C5H9NO5Rh (P-1): theory against experiment

Volume
- calculated, r²SCAN+rVV10: 9.36 Å³/atom
- expt.: 9.78 Å³/atom (diffraction)